CdNaSb (Pnma) by rSCAN => calculated widest gap near the Fermi level 0.408 eV, calculated gap between filled and empty levels 0.408 eV
Zn3S2Se (Cm), under +1.2% of biaxial strain in the (11-20) plane ({110} on the underlying cubic axes) by HSE => calculated widest gap near the Fermi level 2.408 eV, calculated gap between filled and empty levels 2.408 eV
AsS3Tl3 (R3m), Se-for-As substitution (SeAs), sublattice concentration 1/4 by optB86b-vdW => calculated widest gap near the Fermi level 0.438 eV, calculated gap between filled and empty levels 0.000 eV
Sn3S5Se (P3m1), neutral S vacancy (site 1 of 5), 36-atom cell by HSE => calculated widest gap near the Fermi level 1.187 eV, calculated gap between filled and empty levels 1.187 eV
Mg2O3Zn (P-3m1) by PBE+D3 => calculated widest gap near the Fermi level 3.085 eV, calculated gap between filled and empty levels 3.085 eV
NbO8ScSi2 (I-4m2) by r²SCAN => calculated widest gap near the Fermi level 3.339 eV, calculated gap between filled and empty levels 3.339 eV
MoS2Se2W (P-6m2), Ta-for-W substitution (TaW), sublattice concentration 1/4 by DFT-LDA => calculated widest gap near the Fermi level 0.621 eV, calculated gap between filled and empty levels 0.000 eV; vs experimental value: MoS2Se2W (alloy, P63/mmc): optical gap = 1.74 eV (nanostructure, UV-Vis absorbance)
GaN4Sc3 (R-3m), O-for-N substitution (ON) (next to 3 Ga and 3 Sc), sublattice concentration 1/16 by RPBE => calculated widest gap near the Fermi level 0.597 eV, calculated gap between filled and empty levels 0.000 eV
InSc₃Al₂N₆ (P3m1), Hg atom occupying a Sc lattice site (site 2 of 3), 1 in 9 by HSE => calculated widest gap near the Fermi level 2.343 eV, calculated gap between filled and empty levels 0.000 eV, net spin moment of the cell 0.994 μB, largest spin moment on one atom 0.165 μB
Ge5Si3Sn2 (Cm), neutral Ge on the Si site (GeSi) (site 1 of 2), cell size N_atoms = 30 by HSE => calculated widest gap near the Fermi level 0.823 eV, calculated gap between filled and empty levels 0.823 eV
MgC4H4O4 (C2), neutral H self-interstitial (H_{i}), cell size N_atoms = 26 by r²SCAN => calculated widest gap near the Fermi level 3.556 eV, calculated gap between filled and empty levels 1.569 eV
zinc-blende BeSe, neutral Se self-interstitial (Se_{i}), cell size N_atoms = 32 by r²SCAN => calculated widest gap near the Fermi level 2.104 eV, calculated gap between filled and empty levels 2.104 eV; vs experimental value: undoped BeSe (adamantine, F-43m): band gap = 4.3 eV (300 K)
AlGa2InO6 (R3), neutral Al on the In site (AlIn), cell size N_atoms = 40 by HSE06@PBE => calculated widest gap near the Fermi level 4.345 eV, calculated gap between filled and empty levels 4.345 eV
AlAsInSb (R3m), neutral As on the In site (AsIn), 28-atom supercell, -1.2% in-plane biaxial strain, (0001)-oriented in the ordered crystal's frame by PW91 => calculated widest gap near the Fermi level 0.619 eV, calculated gap between filled and empty levels 0.619 eV
GeInO7ScSi (P1), neutral O self-interstitial (O_{i}), cell size N_atoms = 33 by HSE03 => calculated widest gap near the Fermi level 4.133 eV, calculated gap between filled and empty levels 4.133 eV
Cd2SeTe (P3m1) by PBE+D3(BJ) => calculated widest gap near the Fermi level 0.258 eV, calculated gap between filled and empty levels 0.258 eV
Ge3N8Si3 (R3) by vdW-DF-cx => calculated widest gap near the Fermi level 2.823 eV, calculated gap between filled and empty levels 2.823 eV
B3N2P (Cm), neutral P on the N site (PN) (site 4 of 4), cell size N_atoms = 36 by r²SCAN => calculated widest gap near the Fermi level 1.053 eV, calculated gap between filled and empty levels 1.053 eV
24R-CSi by WC => calculated widest gap near the Fermi level 1.625 eV, calculated gap between filled and empty levels 1.625 eV; vs experimental value: band gap = 2.73 eV (24-layer polytype, optical)
Ge3SSeTe (P3m1) by GGA-PBE => calculated widest gap near the Fermi level 0.345 eV, calculated gap between filled and empty levels 0.345 eV
La3O6Y (Pm), F-for-O substitution (FO) (site 6 of 6), 16.7% F doping by r²SCAN => calculated widest gap near the Fermi level 3.421 eV, calculated gap between filled and empty levels 0.000 eV
anatase HfO2 by HSE06@PBE => calculated widest gap near the Fermi level 6.246 eV, calculated gap between filled and empty levels 6.246 eV; vs experimental value: HfO2 (monoclinic, P21/c): band gap = 5.7 eV
LaYO3 (P3m1), Ca substituting for Y, 25% Ca by r²SCAN => calculated widest gap near the Fermi level 4.698 eV, calculated gap between filled and empty levels 0.000 eV
MgO3Si (C2/m), Sb-for-Mg substitution (SbMg), 25% Sb doping by GGA-PBEsol => calculated widest gap near the Fermi level 1.352 eV, calculated gap between filled and empty levels 0.386 eV; vs experimental value: undoped MgO3Si (enstatite, Pbca): band gap = 8.8 eV (300 K, normal-incidence specular reflectance)